{"formula": "BiHC2O6", "sg": "C2", "xc": "HSE06", "calculated VBM–CBM gap [eV]": 5.34}
{"formula": "CsAgClF2", "sg": "I4/mcm", "xc": "r2SCAN", "net magnetization [μB per atom]": 0.00}
{"formula": "BaCa2TiO5", "sg": "I4/mcm", "xc": "r2SCAN+U", "ΔHf [eV/atom]": -3.25}
{"formula": "LiNiO2", "sg": "P21/c", "xc": "r2SCAN+U+rVV10", "volume [Å^3/atom]": 8.3}
{"formula": "L12 FePd3", "xc": "r2SCAN", "highest magnetic moment on any atom [Bohr magnetons]": 3.57, "spontaneous magnetization [T]": 0.90, "absolute spin polarisation at the Fermi level [%]": 48, "energy of the lowest non-ferromagnetic order relative to the ferromagnetic state [meV per magnetic atom]": 87.3, "experiment": "ordered moment = 3 μB (for Fe, neutron diffraction), saturation moment per atom = 1.1 μB (Cu3Au type, polycrystal, atomically ordered, extrapolated to 0 K, magnetisation)"}
{"formula": "LiMo2O4", "sg": "P-1", "xc": "r2SCAN+rVV10", "shear modulus of elasticity [GPa]": 51, "Young's modulus of elasticity [GPa]": 129}
{"formula": "ST12 Ge", "xc": "r2SCAN", "shear modulus of elasticity [GPa]": 55, "Young's modulus of elasticity [GPa]": 127, "experiment": "Ge (Fd-3m): shear modulus = 52 GPa (300 K, sqrt(C44(C11-C12)/2) from single-crystal constants), Young's modulus = 131.9 GPa (298 K)"}
{"formula": "Ti5Ru7Sn3", "sg": "P3m1", "xc": "r2SCAN", "bulk modulus B [GPa]": 207}
{"formula": "Ti3Bi", "sg": "Pm-3m", "case": "no spin", "xc": "r2SCAN+rVV10", "volumetric mass density [g cm⁻³]": 7.93, "cohesive energy per atom [eV/atom]": 4.46, "electronic density of states at the Fermi level N(EF) [per eV per atom]": 1.493}
{"formula": "KAg3ZrTe4", "sg": "P-43m", "xc": "r2SCAN+rVV10", "net magnetization [μB per atom]": 0.00}
{"formula": "Ag2In", "sg": "Pnma", "case": "no spin", "xc": "r2SCAN", "ΔHf [eV/atom]": -0.03}
{"formula": "CuCr2Se2SCl", "sg": "P3m1", "xc": "r2SCAN", "ΔHf [eV/atom]": -0.83}
{"formula": "TlScZrS6", "sg": "C2/m", "xc": "HSE06", "calculated VBM–CBM gap [eV]": 1.84}
{"formula": "Rh2SiTe2", "sg": "P21/m", "xc": "the learned potential PET-MAD, at its own relaxed structure and not DFT's", "volume per atom (ML potential) [Å^3/atom]": 20.47, "formation energy predicted by a machine-learning potential [eV/atom]": -0.478, "MLIP-predicted energy above the convex hull of competing phases [meV atom⁻¹]": 138}
{"formula": "AgGaSiS4", "sg": "I-4", "xc": "HSEsol", "ΔHf [eV/atom]": -0.68}
{"formula": "Ba2SrWO6", "sg": "P21/c", "xc": "r2SCAN", "volumetric mass density [g cm⁻³]": 6.73, "energy above the convex hull of competing phases [meV atom⁻¹]": -37, "cohesive energy per atom [eV/atom]": 6.08}
{"formula": "Na3TaTe4", "sg": "P-43m", "xc": "PBE", "volume [Å^3/atom]": 55.2}
{"formula": "BaMg2F6", "sg": "Fm-3m", "xc": "r2SCAN", "shear modulus of elasticity [GPa]": 49, "Young's modulus of elasticity [GPa]": 123}
{"formula": "MgRh3", "sg": "Pm-3m", "xc": "r2SCAN", "net magnetization [μB per atom]": 0.00}
{"formula": "KNaMgTe2", "sg": "Pbcm", "xc": "PBE", "bulk modulus B [GPa]": 17}
{"formula": "MnMoF6", "sg": "R-3", "xc": "PBE", "ΔHf [eV/atom]": -2.40}
{"formula": "ZrTaN3", "sg": "Cmcm", "xc": "r2SCAN", "ΔHf [eV/atom]": -1.52}
{"formula": "Bi2ZnTiO6", "sg": "I4mm", "xc": "r2SCAN+U", "ΔHf [eV/atom]": -1.99}
{"formula": "Li2CrO3", "sg": "Fddd", "xc": "r2SCAN", "ΔHf [eV/atom]": -2.26}